Computed values

| crystal | symmetry | system | functional | remark | result | observed |
|---|---|---|---|---|---|---|
| YSc2In2N5 | R-3m | - | PBEsol | - | harmonic mean of the directional hole effective masses 0.415 m_0; GH 106.5 GPa; Young's modulus E in the Hill approximation 269.1 GPa; elastic constant C11 365.7 GPa; elastic constant C12 113.3 GPa | - |
| trigonal InGa3N3As | P3m1, #156 | - | SevenNet-l3i5 (machine-learned potential) | - | volume 15 A^3/atom | - |
| orthorhombic tellurium(IV) oxide (TeO2) | Fdd2, #43 | +1% biaxial strain parallel to (001) | PET-MAD-S 1.6 (machine-learned potential) | - | volume 16 A^3/atom | unstrained TeO2 (P41212): volume = 14.66 Å³/atom (diffraction) |
| tetragonal FeRu3Al4 | P4/mmm, #123 | with the lattice vectors of FeNi3Al4 | PBEsol | without LO-TO splitting | ω_max(Γ) 396 cm^-1 | - |